crystal & symmetry & system & measured & theory & result \\
\hline
tetragonal Ag4Mg8Ca & No. 139 & - & - & r²SCAN, with independent particles & film extinction coefficient at 193 nm 1.38; optical constant n of the film at a wavelength of 193 nm 0.48 \\
orthorhombic In2TiO5 (indium titanate) & No. 62 & - & density = 6280 kg/m³ & r²SCANh & calculated minimum direct band gap 3.64 eV; calculated band gap in the presence of spin-orbit coupling 3.61 eV; crystal density 6.30 g/cm3; energy relative to competing phases 0 meV atom⁻¹ \\
monoclinic PtOsRe8 & No. 6 & - & - & DFT-r2SCAN & shear modulus of elasticity 202 GPa; elastic modulus (E) 515 GPa \\
monoclinic Al4Ga3AgTl2S12 & No. 4 & - & - & DFT-r2SCAN & average volume per atom 23.5 A^3/atom \\
beta″-Al3Mg & - & spin-orbit: if heavy & - & isotropic Eliashberg theory in r²SCAN & Tc (isotropic Migdal–Eliashberg) 0.4 K \\
Tl8Cd3Zn9Te16 & P2 & - & - & DFT-r2SCAN & enthalpy of formation -0.46 eV/atom \\
tetragonal Al7Ti & No. 129 & - & - & DFT-r2SCAN & average volume per atom 15.8 A^3/atom \\
trigonal Mn5Zn6Ge3N14 & No. 143 & double counting: fixed, bands: r2scan, kelvin: 600, wavelength: 5000 & - & r²SCAN+DMFT at 600 K with no U on the anions and a fixed double counting & DMFT solar absorptance of a flat surface 66 % \\
rhombohedral Co2Ge3Te3 & No. 148 & - & - & r²SCAN+rVV10 & elastic modulus (E) 168 GPa \\
rhombohedral Nb3TaLi4O12 & No. 146 & - & LiNb0.75Ta0.25O3 (alloy, R3c): band gap = 4.1 eV (diffuse reflectance) & DFT-HSE06 & calculated band-gap energy 5.04 eV \\
cubic Cd4Hg4PoTe7 & No. 216 & - & - & r²SCAN+rVV10 & magnetic moment per atom 0.00 μB/atom \\
tetragonal TiHf2O6 & No. 136 & - & - & r²SCAN+U & average volume per atom 11.8 A^3/atom \\